{"formula": "Cd5In2S8", "sg": "I-4m2, No. 119", "xc": "r2SCAN", "electron effective mass [m_e]": 0.18}
{"formula": "BeHgMgTe3", "sg": "Imm2, No. 44", "xc": "MACE-MPA-0 (machine-learned potential)", "remark": "without LO-TO splitting", "highest zone-center phonon [cm-1]": 456}
{"formula": "ordered CdS0.4Te0.6", "sg": "Imm2, No. 44", "xc": "Stillinger-Weber (force field)", "volume [Å³/atom]": 30.0}
{"formula": "Ga2AlN3", "sg": "Imm2", "case": "-1% biaxial strain in the (001) plane", "xc": "HSE06", "computed band gap [eV]": 3.82, "measured": "Ga2AlN3 (alloy, P63mc): band gap 4.09 eV (film, photoluminescence peak)"}